Calculated properties

Q: What does r2SCAN+D3(BJ) give for In$_4$Se$_3$S (P$\bar{3}$m1) (ordered P$\bar{3}$m1 structure with 17% unlike-atom pairs)?
A: The conduction-band effective mass is 0.14 m_e.

Q: What does PET-OMAD-S (machine-learned potential) give for the tantalum niobium nitride TaNbN$_2$ (Cm) ([001] axis strained uniaxially by +2.4%)?
A: The volume is 11.4 Å³/atom.

Task: estimate the PBEsol result for Sn$_2$CGe (P$\bar{4}$m2).
Answer: volume 21.6 Å³/atom

Q: What does r2SCAN give for the lithium manganese vanadium oxide Li$_2$MnV$_3$O$_{10}$ (Pm)?
A: The largest atomic spin magnetic moment is 2.730 μ_B.

Q: What does PBE give for PTaC$_2$ (P3m1)?
A: The electronic density of states near the Fermi level (within about 0.2 eV) is 0.259 states/eV per atom.

Q: What does GLLB-SC give for a nanosheet of zirconium platinum sulfide ZrPtS$_4$ (in-plane uniaxial ε = -2%, ⊥ shortest lattice translation)?
A: The calculated direct gap E$_g$,dir is 1.603 eV.

Task: estimate the PBE result for the yttrium vanadium thallium carbide Y$_3$V$_3$Tl$_2$C$_2$ (P$\bar{4}$m2) (remark: doubtful).
Answer: net magnetization 0.21 μB/atom

Q: What does PBE give for Ni2MnIn (Fm-3m)?
A: The lattice parameter along the a axis is 6.062 Å, the theoretical density is 8.562 g cm⁻³ and the avg. NN distance r$_{NN}$ is 2.625 Å.
Experimentally, Ni2MnIn (Fm-3m) has a = 6.071 Å (X-ray diffraction).

Task: estimate the WC result for rock-salt NaCl.
Answer: calculated bandgap 5.06 eV
In the lab, it shows a band gap of 8.75 eV (rock salt, mostly low-temperature values).

Task: estimate the PBEsol result for nickeline (NiAs) (external pressure of 7.5 GPa).
Answer: electronic density of states near the Fermi level (within about 0.2 eV) 0.504 states/eV per atom, mean magnitude of the group velocity on the Fermi surface 6.080 10⁵ m/s and m.p. 1327 K
In the lab, NiAs (P63/mmc) at ambient pressure shows a melting point of 1241 K.

Task: estimate the LDA result for the bismuth bromide BiBr$_3$ (P6$_3$22) ((0001) in-plane biaxial strain of -4.5%).
Answer: conduction-band effective mass 0.55 m_e

Q: What does optB88-vdW+U give for trigonal ordered PbZnSe0.5S0.5Te (P3m1)?
A: The hole effective mass (harmonic mean over directions) is 0.515 m_e.

Task: estimate the WC result for B2 CoGa (Pm-3m).
Answer: heat of formation -0.31 eV per atom
When CoGa (Pm-3m) is measured, the formation enthalpy is -71 kJ/mol, or -0.37 eV/atom (B2).

Q: What does LDA give for a nanosheet of GeSnSe$_4$ (+1.6% in-plane biaxial strain)?
A: The calculated direct gap E$_g$,dir is 0.397 eV.

Q: What does PBE+D3 give for a nanosheet of SnP$_2$S$_6$ (+4% in-plane biaxial strain)?
A: The calculated direct gap E$_g$,dir is 1.410 eV.

Task: estimate the r2SCAN+D3(BJ) result for zinc-blende GaN (F-43m) (+2.25% uniaxial strain along [001], other dimensions held).
Answer: calculated bandgap 2.00 eV
As measured, unstrained GaN (zincblende, F-43m) has a band gap of 3.23 eV (direct, modulated photoreflectance).